Simulation summary

crystal, space group, case, method, remark, maximum zone-center phonon frequency (no LO-TO splitting) [cm^-1], measured
2H-Ge, -, +1.5% biaxial (0001) strain at constant perpendicular cell length, SevenNet-l3i5 (machine-learned potential), without LO-TO splitting, 215, "unstrained Ge (4-layer polytype, P63/mmc): highest zone-centre phonon = 299 cm⁻¹ (powder, Raman)"
ThBi, Pm-3m, -, r2SCAN meta-GGA, without LO-TO splitting, 96, -
rutile SnO2, P42/mnm, -1.5% uniaxial strain along [001], DFT (PBE), without LO-TO splitting, 710, "unstrained SnO2 (rutile, P42/mnm): highest zone-centre phonon = 782 cm⁻¹ (single crystal, B2g)"
FePd4, "R-3m, no. 166", -, EAM (force field), without LO-TO splitting, 237, -
HfGeO4, "P2/c, no. 13", -, MACE-MPA-0 (machine-learned potential), without LO-TO splitting, 741, -
MgZnO2, "C2/m, no. 12", "+3% [010] uniaxial strain, lateral dimensions fixed", r2SCAN meta-GGA, without LO-TO splitting, 573, -
Ge3Si, "R3m, no. 160", (10-10)-plane biaxial strain: -1%, PET-OMAD-S (machine-learned potential), without LO-TO splitting, 393, -
GeSi7C8, "Pm, no. 6", fixed SnSi7C8 cell, r2SCAN meta-GGA, without LO-TO splitting, 872, -